{"formula": "ordered WSe0.5Te1.5", "sg": "#8", "case": "two-dimensional crystal, 3 layers", "xc": "rVV10", "calculated band gap [eV]": 0.63}
{"formula": "(101) Nb4CrSi3 surface", "sg": "#140", "case": "10.9 Å film", "xc": "PBEsol", "calculated band gap [eV]": 0.00}
{"formula": "(100) Ti3Zr2C2N3 surface", "sg": "#12", "case": "17.9 Å film", "xc": "vdW-DF-cx", "calculated band gap [eV]": 0.00}
{"formula": "MgVI4", "sg": "#10", "xc": "HSE06+D3", "calculated band gap [eV]": 3.47}
{"formula": "SrCuZn2Ga", "sg": "Imm2", "case": "(100) surface, 8.5 Å film", "xc": "vdW-DF3-opt1", "calculated band gap [eV]": 0.00}
{"formula": "(110) LaSc2In3 surface", "sg": "#123", "case": "10.2 Å film", "xc": "HSE06", "calculated band gap [eV]": 0.00}
{"formula": "ZrTiAs", "sg": "#139", "xc": "PBEsol+DMFT", "calculated band gap [eV]": 0.00}
{"formula": "(110) PtPd8As2 surface", "sg": "#12", "case": "11.5 Å film", "xc": "r2SCAN+SOC", "calculated band gap [eV]": 0.00}
{"formula": "(11-20) TaNiSi surface", "sg": "#166", "case": "5.8 Å film", "xc": "HSE12s", "calculated band gap [eV]": 0.00}
{"formula": "BaSr3Pd", "sg": "I4mm", "case": "(100) surface, 6.0 Å film", "xc": "r2SCAN", "calculated band gap [eV]": 0.00}
{"formula": "In4GaAs5", "sg": "I-4m2", "xc": "HISS", "calculated band gap [eV]": 0.75, "lab value": "In0.8Ga0.2As (alloy, zinc blende, F-43m): band gap 0.55 eV (film, 77 K, photoluminescence)"}
{"formula": "(100) LaPt2Zn4 surface", "sg": "#136", "case": "11.3 Å film", "xc": "TM", "calculated band gap [eV]": 0.00}